Calculated properties

| compound | symmetry | system | method | remark | result | lab value |
|---|---|---|---|---|---|---|
| cubic Laves phase ScCo₂ | - | - | AM05 | - | volume 13 Å³/atom | volume 13.63 Å³/atom (diffraction) |
| monoclinic samaria | - | - | PBE+D3 | - | lattice constant a 14.241 Å; lattice constant b 3.612 Å; lattice constant c 8.856 Å; cell angle β 100.02 degrees | a = 14.16, b = 3.621, c = 8.84 Å (powder X-ray diffraction, on the paper's own axes) |
| Ag₆Mo₁₀O₃₃ | #2 | - | r2SCAN+D4 | - | energy of formation -1.8 eV/atom | - |
| γ-indium monoselenide | - | - | PBE0 | - | theoretical band gap 2.1 eV | band gap 1.29 eV (γ) |
| GdCd₄O(BO₃)₃ | #8 | single point on the r2SCAN geometry | LC-ωPBE | - | theoretical least direct gap 9.29 eV | - |
| Ni3V2O8 | Cmce | - | DFT-LDA | - | bulk modulus 166 GPa | bulk modulus 139 GPa (orthorhombic, kagome staircase, 298 K, third-order Birch-Murnaghan fit, hydrostatic data to 7.6 GPa, high-pressure powder XRD) |
| Th3Si2 | P4/mbm | - | GGA-PBEsol | - | volume 25 Å³/atom | volume 25.50 Å³/atom (diffraction) |
| gadolinium calcium oxyborate (Ca₄GdO(BO₃)₃) | #8 | - | revPBE | - | static permittivity 13 | static permittivity 9.4 (along a, capacitance at 100 kHz) |
| CsLu₇S₁₁ | #64 | - | vdW-DF3-opt2 | - | energy of formation -2.1 eV/atom | - |
| Rb₃Ta₂AsS₁₁ | #9 | - | HSEsol | - | volume 26 Å³/atom | volume 25.67 Å³/atom (100 K, diffraction) |
| NiAs-type AuSn | - | - | BLYP | - | energy of formation -0.2 eV/atom | formation enthalpy -30.8 kJ/mol (solution calorimetry) |
| Rb(H₂SeO₃)(HSeO₃) | #19 | single point on the r2SCAN geometry | DD-RSH-CAM with spin-orbit coupling | - | theoretical least direct gap 8.01 eV | optical gap 4.84 eV (single crystal, 293 K, optical absorption edge) |
| euclase (BeAlSiO₄(OH)) | - | - | revPBE+D3 | - | lattice constant a 4.647 Å; lattice constant b 14.318 Å; lattice constant c 4.795 Å; cell angle β 100.21 degrees | c = 4.633 Å (euclase, monoclinic, single crystal, 300 K, P21/a setting, single-crystal XRD, on the paper's own axes) |
| cubic nickel disulfide | - | - | PBE+D3 | D3 may have made this false | bulk modulus 109 GPa | bulk modulus 109 GPa (vaesite, linear P-V fit to 4 GPa, static compression) |
| spinel cobalt chromite | #227 | r2SCAN+U relaxed structure | r2SCAN+U with independent particles and G0W0's gap | - | electronic permittivity 5.14 | - |
| SmCrO3 | Pnma | - | AM05 | 4f moments left out | spin moment of Cr 2.18 μB | - |
| CsCl-type YAu | - | - | PET-OMat (a learned potential that was trained on PBE), at its own relaxed structure and not DFT's | - | energy of formation -0.9 eV/atom | - |
| cesium triborate (CsB₃O₅) | #19 | - | GGA-PBEsol | - | lattice constant a 5.826 Å; lattice constant b 8.402 Å; lattice constant c 10.018 Å | a = 6.213, b = 8.521, c = 9.17 Å (diffraction, on the paper's own axes) |
| sodium lutetium sulfide (NaLuS₂) | #166 | - | HSE06+D3 | - | energy of formation -2.1 eV/atom | - |
| LaOs₂ | #194 | - | r2SCAN+rVV10 | - | lattice constant a 5.325 Å; lattice constant c 9.267 Å | a = 5.419, c = 9.083 Å (MgZn2 type (C14)) |
| BaV₆O₁₁ | #194 | - | r2SCAN+rVV10 | - | lattice constant a 5.790 Å; lattice constant c 13.174 Å | - |
| Gd4GaSbS9 | Aea2 | - | HSE | - | theoretical band gap 3.1 eV | band gap 2.41 eV (orthorhombic) |
| Rb₂In₂(Te₄O₁₀)(TeO₃)₂ | #2 | - | GGA-PBEsol | - | lattice constant a 5.781 Å; lattice constant b 7.567 Å; lattice constant c 11.084 Å; cell angle α 79.00 degrees; cell angle β 89.70 degrees; cell angle γ 71.52 degrees | - |
| LaAu₂Ge₂ | #139 | - | LAK | - | lattice constant a 4.538 Å; lattice constant c 10.690 Å | a = 4.422, c = 10.45 Å (ThCr2Si2-type tetragonal, 300 K, powder XRD) |